DFT results

In3PAsSb (Imm2), +1.5% (100) biaxial strain, out-of-plane dimension fixed by AM05 → strain energy 4.953 meV per atom, mean biaxial stress (tension positive) 1.702 GPa
Fe3CoPt4 (C2/m), +1% uniaxial strain along [001] by PBEsol → average DOS within approximately ±0.2 eV of the Fermi level 0.653 states/eV per atom, near-E_F spin polarization -40.39 %, largest single-site spin moment (m_max) 3.059 Bohr magnetons
WTa (Cmmm), uniaxially strained by -2.25% along [001] by SCAN → calculated band gap E_g 0.00 eV
GaInO3 (R-3), uniaxially strained by +1.6% along [0001] by PBEsol → strain energy 1.522 meV per atom, σ (uniaxial, tension positive) 3.419 GPa
CuNi (P-6m2) by PBEsol → mean atomic volume 10.8 Å³/atom
lithium chromium oxide (LiCrO2) (C2/m) by PBEsol → calculated band gap E_g 1.33 eV
rutile germania, applied [100]–[001] shear of +4.5% by PBE0@PBE → calculated minimum direct band gap 4.163 eV [measured: unstrained GeO2 (rutile, P42/mnm): band gap = 4.68 eV]
NbSnS3Se (P3m1) by r2SCAN+rVV10 → heat of formation -0.68 eV per atom
CoY2O4 (I4/mmm) by PBE → mean atomic volume 11.9 Å³/atom
Mo2WC3 (P-6m2), uniaxially strained by -1% along [1-100] by PBEsol → mean atomic volume 10.1 Å³/atom
Nb2Ge (P-3m1) by PET-OMat-S (machine-learned potential) → minimum optical phonon frequency ω_min at the Γ point (imaginary modes negative) 122.2 cm^-1
GaAl2N3 (Immm), +0.8% uniaxial strain along [100] by r2SCAN → calculated minimum direct band gap 3.502 eV [measured: GaAl2N3 (alloy, P63mc): band gap = 4.87 eV (film, optical transmittance and reflectance)]
AlGa3O6 (Cm), (001) in-plane biaxial strain of +2% by PET-MAD-S 1.6 (machine-learned potential) → mean atomic volume 10.5 Å³/atom
Zn2CaP2 (P-3m1), (10-10) in-plane biaxial strain of +1.5% by PBE0 → calculated minimum direct band gap 2.647 eV
InNaF4 (R-3m) by LDA → heat of formation -2.79 eV per atom
MoWSe6 (P4/mmm) by PET-MAD-S 1.6 (machine-learned potential) → isotropic shear modulus μ (Hill approximation) 25.04 GPa, Young's modulus E in the Hill approximation 67.70 GPa, elastic tensor component C11 172.8 GPa, elastic tensor component C12 26.97 GPa, elastic tensor component C13 28.29 GPa, elastic tensor component C33 172.1 GPa
Zr2HfN3 (P-3m1), (0001) in-plane biaxial strain of -3% by PBEsol → mean atomic volume 11.2 Å³/atom
CdI2, sheet, +1.5% biaxial strain in its plane by PBEsol → calculated band gap E_g 2.51 eV
SiGeO4 (Cmmm) by PBEsol → volumetric mass density 5.239 g/cm3, mean nearest-neighbor separation 1.815 Å, length of lattice vector a 6.084 Å, unit-cell edge length b 6.140 Å, unit cell dimension c 2.795 Å, mean Si-site bond distance (CN = 6) 1.805 Å
YSi2NbO8 (I-4m2) by r2SCAN → mean atomic volume 11.1 Å³/atom
MnAu2Al (Fm-3m) by PBE+SOC → average DOS within approximately ±0.2 eV of the Fermi level 0.389 states/eV per atom, average Fermi velocity 7.214 10⁵ m/s, largest single-site spin moment (m_max) 3.723 Bohr magnetons
Sc2SeTe2, two-dimensional crystal, uniaxial strain of -1.2% in the sheet plane, transverse to the shortest primitive vector by PBEsol (remark: doubtful) → valence band maximum below the vacuum level 5.25 eV
HfZrH4 (C2/m) by PBE → mean Hf-site bond distance (CN = 8) 2.052 Å
SnCuO2 (Imma) by PBE+D3(BJ) → net spin moment 0.17 μB per atom
PdTiSi2 (P21/m), at p = 6 GPa by PBEsol → mean atomic volume 14.1 Å³/atom
ZnMg4O5 (I4/mmm) by PBE → electron band mass 0.34 mₑ
FeBi2LaO6 (R3) by PBEsol → largest single-site spin moment (m_max) 3.923 Bohr magnetons
KNaGeF6 (F-43m), -0.5% biaxial strain in the (001) plane by GW (G0W0@PBE) → calculated minimum direct band gap 10.38 eV
ZrSiC2 (R3m) by BLYP → calculated minimum direct band gap 1.109 eV
MnZnS2 (Cm), +1% biaxial strain in the (001) plane by PET-OMat-S (machine-learned potential) → highest Γ-point phonon frequency of the simulation cell 305.4 cm^-1, strain energy 1.531 meV per atom, mean biaxial stress (tension positive) 1.153 GPa
CoNiO2 (R-3m) by r2SCAN (remark: doubtful) → average DOS within approximately ±0.2 eV of the Fermi level 0.235 states/eV per atom
platinum silicide (PtSi) (P213) by PBEsol (remark: without LO-TO splitting) → highest-frequency Γ mode without LO–TO splitting 308 cm^-1